Calculated properties

DFT (LDA) gives a (010)-oriented cotunnite-type CaF2 surface (film thickness 3.6 Å) an EA of 1.3 eV.

DFT-PBEsol predicts that the (0001) surface of α-Al2O3 (space group R-3c) (8.7 Å film) has a valence band maximum below the vacuum level of 6.7 eV.

revPBE predicts that a (111)-oriented beta-Co surface (film thickness 12.0 Å) has a density of states N(E) averaged over approximately EF ± 0.2 eV of 0.899 states/eV per atom, a spin polarization ratio near the Fermi energy of -67.34 % and a largest atomic spin magnetic moment of 1.700 μ_B.

DFT-PBEsol gives WMo (space group Cmmm) a density of states N(E) averaged over approximately EF ± 0.2 eV of 0.534 states/eV per atom and a mean magnitude of the group velocity on the Fermi surface of 7.764 10⁵ m/s.

DFT (r2SCAN) predicts that a 2D sheet of ordered In0.5Ga0.5Se (space group P3m1, no. 156) (2L) has a valence band maximum below the vacuum level of 5.9 eV.

PBE+D3(BJ) predicts that the (11-20) surface of Li2Si (space group R-3m) (8.6 Å film) has a density of states N(E) averaged over approximately EF ± 0.2 eV of 0.183 states/eV per atom.

DFT-PBE gives the (110) surface of PdSe2 (space group Pa-3) (4.4 Å film) a ⟨dNN⟩ of 2.401 Å, a film thickness measured between the outermost atomic centers of 4.933 Å and a shortest interatomic distance of 2.373 Å.

Stillinger-Weber (force field) predicts that ordered Cd0.4Hg0.2Zn0.4S (space group R3m, no. 160) has a min. optical phonon freq. at Γ (imag. as negative) of 44.86 cm-1.

DFT-PBEsol predicts that a neutral Al vacancy (site 3 of 4) in InAl4Sb5 (space group P1) (30-atom cell) has a mean radial shift ⟨Δr⟩ of the defect's first neighbours (negative if inward) of -0.308 Å and a maximum atomic displacement in the host lattice of 0.360 Å.

DFT-PBEsol predicts that TiSn3S4Se4 (space group R3m) (remark: doubtful: the gap is so narrow that the bands may be crossed or inverted) has a calculated VBM–CBM gap of 0.1 eV.

DFT-PBEsol predicts that LaYAl2O6 (lanthanum yttrium aluminum oxide) (space group R32, no. 155) has a lattice parameter along the a axis of 5.310 Å and a lattice constant c of 12.86 Å.

HSE06@PBE gives stishovite (SiO2) (space group P42/mnm) a calculated VBM–CBM gap of 7.3 eV. When it is measured, the optical gap is 8.75 eV (single crystal, 290 K, optical absorption threshold).

DFT (r2SCAN) gives beta-Zr2N2S a lattice parameter along the a axis of 3.617 Å and a lattice constant c of 12.87 Å. In experiments on Zr2N2S (P63/mmc), a = 3.602, c = 12.817 Å (powder, diffraction).

PBE+D3(BJ) predicts that a sheet of HfPtSSe3 (space group Pm) (2 layers) has a ⟨dNN⟩ of 2.501 Å, a thickness excluding van der Waals radii of 9.093 Å and a mean interlayer spacing ⟨d⟩ of 5.803 Å.

DFT-PBEsol predicts that a (010) film of Cd2SnO4 (about 10 Å thick) has an EA of 5.3 eV.

MACE-MPA-0 (machine-learned potential) predicts that Ba2SnTiO6 (barium tin titanium oxide) (space group P4/mmm, no. 123) has a C44 of 96.18 GPa.